monoclinic BrGeI<sub>2</sub>In (Cm, monoclinic); DFT-PBEsol; shear sound speed (polycrystalline): 1.278 km s⁻¹; Debye temperature from elastic constants: 130.2 K
tetragonal RuTaTi<sub>2</sub> (P4/mmm, tetragonal); HISS; D(E) averaged from about 0.2 eV below to about 0.2 eV above E<sub>F</sub>: 0.707 states/eV per atom; avg. Fermi velocity v<sub>F</sub>: 4.287 10⁵ m/s
tetragonal Ca<sub>4</sub>GeS<sub>5</sub> (I4, tetragonal); DFT-PBEsol; theoretical bandgap: 1.86 eV
CdZn5S4Se2 (P3m1); PET-OMat-S (machine-learned potential); stiffness matrix element C44: 23.61 GPa; Poisson's ratio (Voigt–Reuss–Hill average): 0.303; longitudinal sound speed in the polycrystalline material: 4.645 km s⁻¹; shear sound speed (polycrystalline): 2.471 km s⁻¹; Debye temperature from elastic constants: 292.2 K
orthorhombic PdY (Cmcm, orthorhombic), ε = +2.4% along [010], all other strain components zero; DFT-PBEsol (remark: without LO-TO splitting); highest Γ-point phonon frequency: 158 cm⁻¹
SrNi2SiGe (Fmm2); HSE03; D(E) averaged from about 0.4 eV below to about 0.4 eV above E<sub>F</sub>: 0.463 states/eV per atom; mixing energy relative to SrNi<sub>2</sub>Si<sub>2</sub> and SrNi<sub>2</sub>Ge<sub>2</sub> in the I4/mmm structure: 0.031 meV per atom
trigonal Nb<sub>3</sub>S<sub>8</sub>Sn (P-3m1, trigonal); rVV10 (remark: doubtful: the cell and its end members may not have kept one structure); mixing energy relative to SnS<sub>2</sub> and NbS<sub>2</sub> in the P-3m1 structure: 52.01 meV per atom
rhombohedral Al<sub>4</sub>As<sub>4</sub>CdTe (R3m, rhombohedral); DFT-r2SCAN; lowest zone-center optical phonon frequency (negative if imaginary): 30.51 cm⁻¹
BaSnWO6 (P312); MACE-MPA-0 (machine-learned potential); compression modulus: 81 GPa
tetragonal As<sub>2</sub>BaIr<sub>2</sub> (I4/mmm, tetragonal); PET-MAD-S 1.6 (machine-learned potential); lowest zone-center optical phonon frequency (negative if imaginary): 74.25 cm⁻¹
CaAg (Cmcm); DFT-r2SCAN; formation energy: -0.31 eV per atom; vs observed: formation enthalpy -56 kJ/mol (by solution calorimetry)
Be2Zn4S5Se (P3m1); DFT-HSE06; theoretical minimum direct band gap: 3.112 eV
rhombohedral AgCl<sub>5</sub>Li<sub>4</sub> (R3m, rhombohedral); DFT-PBEsol; formation energy: -1.57 eV per atom
tetragonal Al<sub>5</sub>CuRu<sub>4</sub> (P4/mmm, tetragonal); PET-OMat-S (machine-learned potential); stiffness matrix element C44: 104.8 GPa; Poisson's ratio (Voigt–Reuss–Hill average): 0.272; longitudinal sound speed in the polycrystalline material: 6.333 km s⁻¹; shear sound speed (polycrystalline): 3.545 km s⁻¹; Debye temperature from elastic constants: 493.1 K
Mo3SSe4Te (Cm); GFN1-xTB (tight binding) (remark: doubtful: it relaxed to a cell whose proportions differ from the given one's by over 8%); lowest zone-center optical phonon frequency (negative if imaginary): 71.50 cm⁻¹
trigonal Ga<sub>6</sub>PSb<sub>5</sub> (P3m1, trigonal); DFT (LDA); formation energy: -0.14 eV per atom
WZrSi2 (Imm2); DFT-HSE06; formation energy: -0.22 eV per atom
cubic AuInSc (F-43m, cubic); DFT (LDA); lowest zone-center optical phonon frequency (negative if imaginary): 148.5 cm⁻¹
Pt2S3Te (P3m1); HSE06+D3(BJ) (remark: doubtful: it relaxed to a cell whose proportions differ from the given one's by over 8%); D(E) averaged from about 0.2 eV below to about 0.2 eV above E<sub>F</sub>: 0.090 states/eV per atom; G<sub>H</sub>: 53.33 GPa; isotropic Young's modulus in the Voigt–Reuss–Hill (VRH) scheme: 127.9 GPa; stiffness matrix element C11: 240.4 GPa; stiffness matrix element C12: 65.49 GPa; stiffness matrix element C13: 46.17 GPa
tetragonal Ge<sub>3</sub>SiTi<sub>4</sub>Zr<sub>4</sub> (I4mm, tetragonal); PET-OMAD-S (machine-learned potential); shear sound speed (polycrystalline): 2.900 km s⁻¹; Debye temperature from elastic constants: 371.4 K
monoclinic AlB<sub>2</sub>GaN<sub>4</sub> (Pm, monoclinic), under biaxial strain of +3% in the (010) plane, other dimensions fixed; DFT-PBEsol; theoretical bandgap: 3.32 eV
Al<sub>2</sub>O<sub>4</sub>Zn spinel (Fd-3m, cubic), -2% (110) biaxial strain; r²SCAN+D3(BJ)-ATM; volume: 9.1 Å³ per atom; vs observed: unstrained Al2O4Zn (Fd-3m): volume 9.44 Å³/atom (diffraction)
monoclinic Ba<sub>2</sub>Br<sub>5</sub>ClSr (Cm, monoclinic); DFT-PBEsol; lowest zone-center optical phonon frequency (negative if imaginary): 50.18 cm⁻¹; ε<sub>∞</sub> (isotropic average): 3.365; directionally averaged long-wavelength refractive index: 1.834
monoclinic Cd<sub>3</sub>MgS<sub>2</sub>SeTe (Cm, monoclinic); r²SCAN+D4; m<sub>e</sub>*: 0.16 m_0